DFT results

[SevenNet-l3i5+D3(BJ) (machine-learned potential)] MgGeN₂ (#8): volume = 11.8 Å³ per atom
[r²SCAN+SOC] V₄Pt (#166): energy of formation = -0.33 eV per atom
[HISS] FrScSe₂ (#166): lowest optical phonon at the zone centre (negative if imaginary) = 52.26 cm⁻¹
[vdW-DF-cx] HfGeO₄ (#65), +1% biaxial strain in the (001) plane: energy relative to the unstrained cell = 2.475 meV/atom, mean in-plane stress, positive in tension = 3.873 GPa
[DFT (PBEsol)] VZn3 (P63/mmc): energy of formation = 0.02 eV per atom
[EAM (force field)] W₂Co₃Al (#65), -3.6% biaxial strain in the (001) plane (remark: doubtful: it relaxed to a cell whose proportions differ from the given one's by over 8%; without LO-TO splitting): top optical phonon = 322 cm⁻¹
[r²SCAN+rVV10] CaAgCu (#129): density of states within about 0.2 eV of the Fermi level = 0.411 states/eV per atom
[rSCAN] α-quartz SiO₂ (#154) (remark: doubtful: it includes the strain energy of another functional's geometry): energy of formation = -3.07 eV per atom [experimental value: formation enthalpy = -911 kJ/mol (α-quartz, 298 K)]
[SevenNet-l3i5 (machine-learned potential)] kesterite Cu₂CdGeSe₄ (remark: without LO-TO splitting): top optical phonon = 231 cm⁻¹ [experimental value: Cu2CdGeSe4 (Pmn21): highest zone-centre phonon = 277 cm⁻¹ (powder, 295 K, micro-Raman)]
[DD-RSH-CAM] In₄Se₅S (#6): theoretical smallest direct gap = 1.910 eV
[DFT (PBEsol)] MgB₂C₂ (#58), +1.8% shear strain between [010] and [001]: theoretical band gap = 1.20 eV
[DFT (PBEsol)] Zn3CdO8 (R-3): longitudinal speed of sound in a polycrystal = 6.158 km/s, transverse speed of sound in a polycrystal = 3.112 km/s, elastic Debye temperature = 478.2 K
[HSE06 hybrid DFT] Hg₄SeTe₃ (#156): volume = 33.9 Å³ per atom
[HISS] Al₂B₃As₃Sb₂ (#44), at 16 GPa: theoretical band gap = 0.00 eV
[HSE06 hybrid DFT] Ti₂TaCu (#123): density of states within about 0.2 eV of the Fermi level = 0.885 states/eV per atom, mean Fermi velocity = 4.127 10⁵ m/s
[r2SCAN meta-GGA] In₅P₂AsSb₂ (#119): volume = 29.9 Å³ per atom